Q: What does r2SCAN+rVV10 give for AgMn2GaTe4 [C2]?
A: The average volume per atom is 28.6 Å^3/atom.

Task: estimate the DFT (r2SCAN) result for hexagonal Mn₃Fe₂Al₃ [P6₃/mcm, No. 193].
Answer: average volume per atom 13.6 Å^3/atom

Q: What does DFT (r2SCAN) give for orthorhombic SrNiC [Cmce, No. 64]?
A: The average volume per atom is 18.5 Å^3/atom.

Q: What does DFT (r2SCAN) give for antiperovskite Er3InC [Pm-3m]?
A: The average volume per atom is 22.7 Å^3/atom.

Task: estimate the r2SCAN+U result for tetragonal CuCdO₂ [I4₁/a, No. 88].
Answer: average volume per atom 11.4 Å^3/atom

Q: What does DFT (r2SCAN) give for orthorhombic dititanium trioxide [Immm, No. 71]?
A: The average volume per atom is 10.5 Å^3/atom.
In the lab, Ti2O3 (R-3c) shows a volume of 10.53 Å³/atom (diffraction).

Q: What does r2SCAN+U give for CaFeScO4 [Pnma]?
A: The average volume per atom is 13.4 Å^3/atom.

Task: estimate the DFT (r2SCAN) result for tetragonal YTa₃V₂Fe₁₂ [I-4m2, No. 119].
Answer: average volume per atom 13.7 Å^3/atom

Q: What does DFT (r2SCAN) give for TiIn2Ge [Pmmn]?
A: The average volume per atom is 21.5 Å^3/atom.

Task: estimate the r2SCAN+U result for Cr2MoO6 [Pbcn].
Answer: average volume per atom 10.3 Å^3/atom

Task: estimate the DFT (r2SCAN) result for Sr7Sc6ZrO18 [R-3].
Answer: average volume per atom 14.5 Å^3/atom

Q: What does r2SCAN+U give for monoclinic V₂SiO₆ [P2₁/m, No. 11]?
A: The average volume per atom is 10.9 Å^3/atom.

Q: What does r2SCAN+rVV10 give for TeS2 [P2]?
A: The average volume per atom is 27.9 Å^3/atom.

Task: estimate the DFT (r2SCAN) result for Cs2BaI4 [R-3].
Answer: average volume per atom 53.9 Å^3/atom

Q: What does DFT (r2SCAN) give for hexagonal Er₂NiAs₂ [P6₃/mmc, No. 194]?
A: The average volume per atom is 19.9 Å^3/atom.

Q: What does DFT (r2SCAN) give for tetragonal OsNbO₄ [I4₁md, No. 109]?
A: The average volume per atom is 11.2 Å^3/atom.

Task: estimate the r2SCAN+rVV10 result for rhombohedral Rb₇TlGe₈Te₁₂ [R3, No. 146] (spin-restricted).
Answer: average volume per atom 36.1 Å^3/atom

Task: estimate the DFT (r2SCAN) result for monoclinic Ba₂Ca₃O₅ [C2/m, No. 12].
Answer: average volume per atom 16.4 Å^3/atom

Task: estimate the DFT (r2SCAN) result for IrCu2Ag [P4mm].
Answer: average volume per atom 13.6 Å^3/atom

Q: What does DFT (r2SCAN) give for triclinic AlHf₂O₃ [P-1, No. 2]?
A: The average volume per atom is 13.1 Å^3/atom.

Q: What does DFT (r2SCAN) give for monoclinic Mn₃Pd₇ [C2/m, No. 12]?
A: The average volume per atom is 14.9 Å^3/atom.

Q: What does r2SCAN+rVV10 give for triclinic SbS₂F₆ [P-1, No. 2]?
A: The average volume per atom is 14.8 Å^3/atom.

Task: estimate the r2SCAN+rVV10 result for LaTiAs2 [C2/m].
Answer: average volume per atom 23.0 Å^3/atom

Task: estimate the DFT (r2SCAN) result for triclinic InMoO₃ [P-1, No. 2].
Answer: average volume per atom 12.7 Å^3/atom